- NbPt3 (I4/mmm, No. 139): r2SCAN+D3(BJ) density of states within about 0.4 eV of the Fermi energy 0.503 states/eV per atom
- Heusler TiCo2Sn (Fm-3m): LDA density of states within about 0.4 eV of the Fermi energy 0.809 states/eV per atom, spin polarisation near the Fermi level -14.43 %, largest atomic spin magnetic moment 0.786 Bohr magnetons [measured: ordered moment = 1.03 μB (for Co, Moment per Co)]
- EuCuSeF (P4/nmm, No. 129): PBEsol density of states within about 0.4 eV of the Fermi energy 1.844 states/eV per atom, spin polarisation near the Fermi level 99.61 %, largest atomic spin magnetic moment 6.625 Bohr magnetons
- YCu3AsP (P3m1, No. 156), 1 + 1 superlattice: PBEsol density of states within about 0.4 eV of the Fermi energy 0.122 states/eV per atom
- ordered Cd0.5Hg0.5S (P4/nmm, No. 129), 2 + 2 superlattice: AM05 density of states within about 0.4 eV of the Fermi energy 0.322 states/eV per atom
- Co2NiCuAl2In2 (Pmm2, No. 25), 1 + 1 superlattice: AM05 density of states within about 0.4 eV of the Fermi energy 0.536 states/eV per atom, spin polarisation near the Fermi level -1.98 %, largest atomic spin magnetic moment 0.180 Bohr magnetons
- ZrCu2Ag3 (Imm2, No. 44): r²SCAN density of states within about 0.4 eV of the Fermi energy 0.470 states/eV per atom
- ordered Ta0.5Nb0.5MnFe (Pmma, No. 51), 2 + 2 superlattice: r²SCAN density of states within about 0.4 eV of the Fermi energy 1.335 states/eV per atom
- MoCoRhAl3 (P4/mmm, No. 123), 1 + 1 superlattice: MGGAC density of states within about 0.4 eV of the Fermi energy 0.595 states/eV per atom
- PdAu (Pm-3m), 1 + 1 superlattice: r²SCAN (remark: doubtful: the average over energy may be far from the value at the Fermi level itself, and can even change the other way) density of states within about 0.4 eV of the Fermi energy 0.790 states/eV per atom
- TiMoMgC (P63mc, No. 186): r²SCAN density of states within about 0.4 eV of the Fermi energy 0.606 states/eV per atom
- AlAg (P-6m2, No. 187), 3 + 3 superlattice: HSE06 density of states within about 0.4 eV of the Fermi energy 0.345 states/eV per atom
- CuRuAl2 (P4/mmm, No. 123), 1 + 1 superlattice: rSCAN density of states within about 0.4 eV of the Fermi energy 0.274 states/eV per atom
- SrIr2B2 (Fddd, No. 70): OFR2 density of states within about 0.4 eV of the Fermi energy 0.193 states/eV per atom
- Ti2MoCu (P4/mmm, No. 123): LDA density of states within about 0.4 eV of the Fermi energy 0.988 states/eV per atom
- C49 zirconium disilicide: r²SCAN density of states within about 0.4 eV of the Fermi energy 0.255 states/eV per atom
- Rh2AlGa (R-3m), 4 + 4 superlattice: r²SCAN density of states within about 0.4 eV of the Fermi energy 0.375 states/eV per atom
- GePbC (I41md): r²SCAN (remark: doubtful: the cell's symmetry or starting geometry may have kept it from a lower structure) density of states within about 0.4 eV of the Fermi energy 0.423 states/eV per atom
- Ba4GeP (P4/mmm, No. 123): r²SCAN density of states within about 0.4 eV of the Fermi energy 0.525 states/eV per atom
- Ti3V3MoFe (R3), 1 + 1 superlattice: LAK density of states within about 0.4 eV of the Fermi energy 1.052 states/eV per atom
- MoWAg2CuAl3 (P4mm, No. 99), 1 + 1 superlattice: PBEsol (remark: doubtful: the average over energy may be far from the value at the Fermi level itself, and can even change the other way) density of states within about 0.4 eV of the Fermi energy 0.609 states/eV per atom
- TiNi2SiGe (P4/mmm, No. 123), 2 + 2 superlattice: r²SCAN density of states within about 0.4 eV of the Fermi energy 0.696 states/eV per atom
- UCo4Sn (F-43m): LDA density of states within about 0.4 eV of the Fermi energy 1.322 states/eV per atom
- β-Cu3Ti: LDA density of states within about 0.4 eV of the Fermi energy 0.600 states/eV per atom